DFT results

* Au6AgSn8 in R-3, (10-11) surface, 13.1 Å film: PBEsol workfunction 4.3 eV
* Ca6Sn2O in Fm-3m: PBEsol ΔHf -1.2 eV per atom
* W2MoGe2Si4 in I4mm, neutral vacancy on the molybdenum sublattice, 36 atoms/cell: r²SCAN near-Fermi-level density of states (DOS, window half-width ≈ 0.4 eV) 0.179 states/eV per atom
* Pt7Cu4 in P-1, neutral copper on the platinum site (site 2 of 4), 33 atoms/cell: HSE06 near-Fermi-level density of states (DOS, window half-width ≈ 0.4 eV) 0.543 states/eV per atom
* Pb3Sn3S2Se4(10-10) surface in P-3m1, film thickness 10.9 Å: vdW-DF3-opt1 ionization energy 4.8 eV
* SnSi5CGe5 in Pmm2, neutral vacancy on the silicon sublattice (site 2 of 5), 48 atoms/cell: HSEsol near-Fermi-level density of states (DOS, window half-width ≈ 0.4 eV) 0.138 states/eV per atom
* YNiSn in P-62m: r²SCAN ΔHf -0.7 eV per atom
* HfNi2Si2 in I4/mmm, (100) surface, 5.6 Å film: r²SCAN near-Fermi-level density of states (DOS, window half-width ≈ 0.2 eV) 0.693 states/eV per atom
* TlAsTe2 in R3m: LDA computed smallest direct gap 0.637 eV
* Hf2Se3Te in C2/m, neutral vacancy on the selenium sublattice (site 1 of 3), 24 atoms/cell: r²SCAN near-Fermi-level density of states (DOS, window half-width ≈ 0.4 eV) 0.319 states/eV per atom
* YZr2Ga, thin (110)-oriented layer, thickness ≈ 8 Å, indices referred to the ordered cell, Hf substituted for the outermost Zr: PBEsol workfunction 3.3 eV
* Y5AuSe4(100) surface in I4/m, film thickness 18.1 Å: N12 near-Fermi-level density of states (DOS, window half-width ≈ 0.2 eV) 0.508 states/eV per atom
* Co4PdNi3 in C2/m, (010) surface, 6.3 Å film: PBEsol net magnetic moment μ 1.2 μB per atom
* Ga3AlP3As in Pmm2, zinc substitutional on aluminum, 1/4 substitution: revTPSS (remark: doubtful: it includes the strain energy of another functional's geometry) energy of substitution 1.4 eV
* alpha-Li2O, manganese substitutional on lithium, 1/32 substitution: r²SCAN+rVV10 largest local magnetic moment (spin contribution) 3.674 Bohr magnetons
* SrCaAs2P4 in P1: HSE06 computed bandgap 1.1 eV
* 2H-MoS2 in P63/mmc, hafnium substitutional on molybdenum, 12.5% Hf-doped: LDA computed electronic gap between occupied and empty levels 0.000 eV
* Al3P2Sb(010) surface in Imm2, film thickness 12.1 Å: HSE06 electron affinity χ 4.2 eV
* C54 TiSi2 in Fddd: r²SCAN cell parameter a 4.777 Å, b-axis length 8.222 Å, c 8.528 Å [measured: a = 4.8, b = 8.268, c = 8.552 Å (diffraction, on the paper's own axes)]
* La4FeCuCo2Ge8 in Cm: MACE-MPA-0 (machine-learned potential) aggregate shear-wave velocity VS 2.451 km/s, Debye temperature (elastic) 300.3 K
* TiOsRuSi in F-43m: PBEsol V/N 13 Å³ per atom
* K2RuF2Cl4 in C2/m, neutral ruthenium self-interstitial, supercell size: 36 atoms, reference: pure elements: N12 (remark: doubtful: it includes the strain energy of another functional's geometry) energy of formation 2.8 eV
* FeCo7Ni4 in Cm: PBEsol near-Fermi-level density of states (DOS, window half-width ≈ 0.4 eV) 1.107 states/eV per atom, DOS spin polarization near EF -57.69 %, largest local magnetic moment (spin contribution) 2.517 Bohr magnetons
* Pd2Au5Ag2(001) surface in C2/m, film thickness 8.1 Å: r²SCAN surface energy 1.2 J/m²